| formula | space group | system | method | remark | result | experiment |
|---|---|---|---|---|---|---|
| CaGe4O9 | C2 | - | Boltzmann equation in the hybrid HSE06 | - | off-diagonal fraction κ_OD/κ_L at 300 K from phonon Boltzmann transport at the HSE06 level 8.73 %; max-to-min anisotropy ratio of the phonon thermal conductivity at 300 K from HSE06 BTE calculations 2.47; lattice thermal conductivity along the least conductive direction at 300 K (BTE, HSE06) 3.13 W/m-K; mean ratio of phonon linewidth to phonon frequency at 300 K from the Boltzmann equation with HSE06 force constants 1.87 %; orientation-averaged phonon thermal conductivity at 300 K calculated with the HSE06 hybrid functional 4.73 W/m-K | - |
| Cu11O2(AsO4)6 | P-1 | - | r2SCAN+U | - | rigidity modulus 46 GPa; E 118 GPa | - |
| Mg2Ge3O8 | C2/m | - | HSE | - | calculated E_g^dir 5.60 eV; calculated electronic band gap E_g with SOC included 5.32 eV | - |
| Ca4Y2Al7Cr2SiO24 | P1 | - | r2SCAN+U | - | cell volume per atom 10.9 Å3/atom | - |
| SrZn2Sb2 (strontium zinc antimonide) | P-3m1 | - | vdW-DF-cx | - | formation energy -0.48 eV per atom | - |
| Sc2WC2 (scandium tungsten carbide) | P-3m1 | - | r²SCAN | - | density ρ 7.16 g/cc; E_compound − E_competing phases 61 meV/atom; cohesive energy 6.76 eV per atom; density of states at the Fermi level 0.23 per eV per atom | - |
| intermetallic Co5Cu | Amm2 | - | r²SCAN | - | magnetization M 1.49 μB/atom | - |
| Sc6O5 (scandium oxide) | C2/m | - | r²SCAN | - | bulk elastic modulus 166 GPa | - |
| AgCd2AlTe4 (silver cadmium aluminum telluride) | I-42m | temperature: 300, bands: hse06, carriers: electrons, doping: 19 | strained cells' levels (r2SCAN, without spin-orbit coupling) | - | deformation potential Ξ of the conduction band 5.5 eV | - |
| perovskite CaMoO3 | - | - | r2SCAN+U | - | rigidity modulus 83 GPa; E 216 GPa | - |
| InAl2P3 (indium aluminum phosphide) | Imm2 | - | r2SCANh | - | formation energy -0.64 eV per atom | - |
| intermetallic CaCu9Cd2 | P4/mbm | - | r2SCAN, for the best-conducting or the mean polarisation | above a zero of ε1 at 7.23 eV that is too damped to count | first plasmon energy E_p (best-conducting or mean polarisation) 10.12 eV | - |
| Tl2MnSnTe4 (thallium manganese tin telluride) | I-42m | - | r2SCAN+rVV10 | - | density ρ 7.07 g/cc; E_compound − E_competing phases -9 meV/atom; cohesive energy 3.09 eV per atom | - |
| sodium hexafluoroaluminate | P2_1/c | - | r²SCAN | - | magnetization M 0.00 μB/atom | - |
| ordered Hg0.5Zn0.5Se0.5S0.5 | R3m | - | r²SCAN | - | r2SCAN phonon thermal conductivity in the a direction at 300 K from Boltzmann transport theory 2.43 W/m-K; BTE-calculated b-direction phonon thermal conductivity κ_ph at 300 K in r2SCAN 2.43 W/m-K; lattice thermal conductivity along the c axis at 300 K (BTE, r2SCAN) 1.21 W/m-K; phonon MFP at 50% of cumulative κ_L at 300 K from the Boltzmann transport equation with r2SCAN 14.6 nm; isotope-pure κ_ph at T = 300 K, averaged over directions (BTE, r2SCAN) 2.05 W/m-K; 4ph scattering rate Γ_4ph normalised by the total rate for heat-carrying modes at 300 K (BTE with r2SCAN force constants) 33.5 % | - |
| V5GaC2 | Immm | (010) surface | r²SCAN | - | workfunction 3.62 eV | - |
| intermetallic TiMnGa2 | P4/mmm | - | r2SCAN+DMFT at 600 K with a fixed double counting, paramagnetic, with an assumed rate for phonons | - | DMFT-calculated dc resistivity in the PM phase at 600 K 130 μΩ-cm | - |
| intermetallic WRh5 | Cmcm | - | r²SCAN | - | rigidity modulus 129 GPa; E 339 GPa | - |
| Sb4Te2S | R-3m | - | r2SCAN+rVV10 | - | bulk elastic modulus 31 GPa | - |
| intermetallic LiZr2Rh3 | P-3m1 | - | r²SCAN | - | lowest principal value of ρ_e-ph at 300 K from r2SCAN with any correction for spin-orbit interaction 10.20 μΩ-cm | - |
| intermetallic NaDyPb6 | P4/mmm | - | Meep, on r2SCAN | - | wire-grid extinction ratio (ER) at λ = 365 nm 23.4 dB; pass-axis transmittance of the wire grid at 365 nm 71 % | - |
| CaHg(CO3)2 | R-3 | - | r2SCAN with independent particles and HSE06's gap | - | Abbe number 35.2; polarization anisotropy of the absorption onset 0.14 eV; electronic contribution to the relative permittivity at the independent-particle level 3.14; maximum theoretical power conversion efficiency (PCE) of a solar absorber layer 500 nm thick 0.0 %; absorption coefficient at 589 nm 0.00 per μm | - |
| ZnMoO4 | P2/c | - | r2SCANh | - | cell volume per atom 10.8 Å3/atom | ZnMoO4 (P-1): volume = 14.27 Å³/atom (diffraction) |
| ferric oxide | Ia-3 | - | r2SCAN+U | without scattering by spins | BTE-calculated LTC along the a axis at 300 K using r2SCAN+U 10.28 W/m-K; lattice thermal conductivity along the b axis at 300 K (BTE, r2SCAN+U) 10.28 W/m-K; κ_ph ∥ c (300 K, BTE, r2SCAN with Hubbard U) 10.28 W/m-K; maximum directional κ_L at 300 K from the r2SCAN+U phonon Boltzmann transport equation 10.28 W/m-K; κ_l,avg (300 K, isotopically pure, BTE, r²SCAN+U) 10.35 W/m-K | Fe2O3 (haematite, R-3c): thermal conductivity = 12.1 W/(m K) (single crystal, along c, 298 K); Fe2O3 (hematite, R-3c): thermal conductivity = 14.7 W/(m K) (in the basal plane, 298 K) |